Computed values

| Compound | Space group | System | Theory | Result | lab value |
|---|---|---|---|---|---|
| Sc2SbAsO6 | R3m | -0.8% biaxial strain in the (10-10) plane | DFT-r2SCAN | wavenumber of the lowest-lying optical phonon at the Brillouin zone centre (negative if imaginary) 74.35 cm-1 | - |
| Lu2SbTe | R3m | - | optB88-vdW | ΔHf -1.1 eV/atom | - |
| Y2ZnIn | P4/mmm | [001] axis strained uniaxially by +2.4% | LAK | DOS within ~0.2 eV of EF 0.629 states/eV per atom; Fermi-surface average of vF 3.994 10⁵ m/s; strain energy per atom 2.254 meV atom⁻¹; σ (uniaxial, tension positive) 1.341 GPa | - |
| ordered Ga0.5Al0.5BAs2 | Pm | - | DFT-r2SCAN | ΔHf -0.1 eV/atom | - |
| ordered GaTe0.5S0.5 | P-3m1 | applied [1-100]–[0001] shear of +2.25% | r²SCAN+D3(BJ) | wavenumber of the lowest-lying optical phonon at the Brillouin zone centre (negative if imaginary) 18.92 cm-1 | - |
| ZnIn2 | I4/mcm | - | vdW-DF-cx | ΔHf 0.0 eV/atom | - |
| B4 ZnO | - | biaxial ε∥ = -2%, (10-10) plane | DFT (LDA) | wavenumber of the lowest-lying optical phonon at the Brillouin zone centre (negative if imaginary) 81.24 cm-1 | - |
| ordered Mg0.25Cd0.25Zn0.5Te | P-42m | - | DFT-r2SCAN | effective mass of electrons 0.13 m₀ | - |
| SrCa2LaNi | P4/mmm | biaxial ε∥ = -0.75%, (100) plane | DFT-HSE06 | volume 37 Å³ per atom | - |
| BSi2As | I-42d | - | DFT (LDA) | volume 16 Å³ per atom | - |
| beta-MoB2 | R-3m | - | WC | DOS within ~0.2 eV of EF 0.315 states/eV per atom | - |
| Ba3Li2Zn | P4/mmm | - | DFT-PBEsol | ρ(300 K) 89 uOhm cm | - |
| LiAl2 | Fm-3m | - | SOGGA | wavenumber of the lowest-lying optical phonon at the Brillouin zone centre (negative if imaginary) 219.1 cm-1 | - |
| LaTaO4 | I4_1/a | - | DFT-HSE06 | theoretical band gap 6.4 eV | - |
| ordered Ge0.25Si0.75 | Pmmn | biaxial ε∥ = +1.5%, (001) plane | DFT-r2SCAN | a 3.942 Å; unit-cell parameter b 7.887 Å; c 5.424 Å; density ρ 3.089 g/cm^3; nearest-neighbor distance averaged over all atoms 2.376 Å; smallest first-neighbour distance of germanium 2.409 Å | - |
| Ag3O | P-31m | - | DFT-HSE06 | volume 16 Å³ per atom | volume = 15.16 Å³/atom (diffraction) |
| Sr3CaS4 | Cmmm | - | DFT-HSE06 | theoretical band gap 3.4 eV | - |
| V2ZnCu | P4mm | lattice parameters set to V2AuCu values | DFT-HSE06 | DOS within ~0.2 eV of EF 0.660 states/eV per atom; Fermi-surface average of vF 4.600 10⁵ m/s | - |
| MgCuLa | P-62m | - | r²SCAN+SOC | ΔHf 0.1 eV/atom | - |
| La2YFe3Si6 | C2/m | applied [100]–[010] shear of +1.12% | DFT-PBEsol | DOS within ~0.4 eV of EF 0.738 states/eV per atom; strain energy per atom 0.467 meV atom⁻¹; shear stress component 0.778 GPa | - |
| Cs2PdS2 | Immm | - | DFT-r2SCAN | ΔHf -1.1 eV/atom | - |
| beta-MgAgSb | P4/nmm | +1.5% biaxial strain in the (100) plane | DFT-HSE06 | wavenumber of the lowest-lying optical phonon at the Brillouin zone centre (negative if imaginary) 41.30 cm-1 | - |
| ZnIn3AsS4 | P1 | - | DFT-HSE06 | effective mass of electrons 0.18 m₀ | - |
| Ta2NbOs3Rh6 | C2/m | - | RPA@r²SCAN | ΔHf -0.4 eV/atom | - |